{"formula": "Cs2CaMgSb2", "sg": "No. 115", "xc": "GGA-PBEsol", "compression modulus [GPa]": 19}
{"formula": "Ca3MgN", "sg": "No. 221", "xc": "LAK", "remark": "doubtful: it includes the strain energy of another functional's geometry", "formation energy [eV per atom]": -0.47}
{"formula": "Ta3W3Au2", "sg": "R-3", "case": "2 + 2 superlattice", "xc": "HISS", "density of states within about 0.4 eV of the Fermi energy [states/eV per atom]": 0.584}
{"formula": "Ag2Au", "sg": "P-3m1", "xc": "DFT-LDA", "formation energy [eV per atom]": -0.03}
{"formula": "CaMg2Se3", "sg": "No. 164", "xc": "DFT-LDA", "electron effective mass m* [mₑ]": 0.36}
{"formula": "CoPdNi6Ge4", "sg": "No. 99", "case": "2:2 superlattice", "xc": "EV93", "density of states within about 0.4 eV of the Fermi energy [states/eV per atom]": 0.502}
{"formula": "Ag2SiTeSe2", "sg": "No. 36", "xc": "GGA-PBEsol", "average volume per atom [Å3/atom]": 25.8}
{"formula": "D019 WIr3", "xc": "r2SCAN meta-GGA", "lattice parameter a [Å]": 5.520, "unit-cell parameter c [Å]": 4.405, "mass density [g/cm3]": 21.73, "average nearest-neighbor distance ⟨d_NN⟩ [Å]": 2.718, "average distance between W and its 12 nearest neighbours [Å]": 2.740, "observed": "a = 5.496, c = 4.39 Å (diffraction)"}
{"formula": "PdAuIn3", "sg": "No. 10", "case": "1:1 superlattice", "xc": "GGA-PBEsol", "average volume per atom [Å3/atom]": 20.8}
{"formula": "ZrHfCrSe", "sg": "No. 38", "case": "1:1 superlattice", "xc": "DFT-LDA", "remark": "doubtful: it includes the strain energy of another functional's geometry", "formation energy [eV per atom]": -0.37}
{"formula": "CsRbMg2Sb2", "sg": "P4mm", "xc": "r2SCAN meta-GGA", "formation energy [eV per atom]": -0.74}
{"formula": "In2Ag3Au3Sb2", "sg": "P21/m", "case": "2 + 2 superlattice", "xc": "GGA-PBEsol", "remark": "doubtful: it relaxed to a cell whose proportions differ from the given one's by over 8%", "formation energy [eV per atom]": -0.04}